First-principles data

| Compound | Space group | Functional | Bulk modulus B0 [GPa] | lab value |
|---|---|---|---|---|
| TaNbS | No. 123 | r²SCAN | 70 | - |
| V2O5 | C2/m | r²SCAN+rVV10 | 78 | V2O5 (Pmmn): bulk modulus = 50 GPa |
| Gd3NTe3 | No. 64 | r²SCAN+rVV10 | 60 | - |
| Ga7Ge9Te8 | R3m | LDA | 36 | - |
| ZnIn3V4O16 | P2/m | r²SCAN+U | 79 | - |
| Rb2BeSiTe2Se2 | C2/c | GGA-PBEsol | 15 | - |
| La3GaHf5Se3S10 | No. 12 | r²SCAN | 45 | - |
| HZO | No. 13 | r²SCAN | 170 | - |
| Tm3TaPt12 | No. 123 | r²SCAN | 216 | - |
| Ti2TaC3 | No. 65 | r²SCAN | 292 | - |
| Al8Si | No. 139 | r²SCAN | 93 | - |
| Cu9Al | No. 59 | r²SCAN | 153 | - |
| Cs3VO3(O2) | No. 8 | r²SCAN | 25 | - |
| beryllium sulfide | No. 160 | r²SCAN | 97 | BeS (F-43m): bulk modulus = 105 GPa |
| RbInW2O8 | C2/c | r²SCAN | 80 | - |
| SrCd2As2 | No. 164 | r²SCAN+rVV10 | 55 | - |
| B3ON2F | Pnma | r²SCAN+D4 | 58 | - |
| GdMgSn | No. 139 | r²SCAN | 60 | - |
| Mn2Co5Ir13 | No. 8 | r²SCAN | 284 | - |
| Ti2Mo2Ru | I4/mmm | r²SCAN | 216 | - |
| LiAg3Se2 | No. 224 | r²SCAN+rVV10 | 61 | - |
| CsTi3Sn2Sb3 | No. 191 | r²SCAN+rVV10 | 41 | - |
| Mg3CdSc8Se16 | No. 115 | r²SCAN+rVV10 | 65 | - |
| Y2BeC2 | No. 139 | r²SCAN+rVV10 | 112 | - |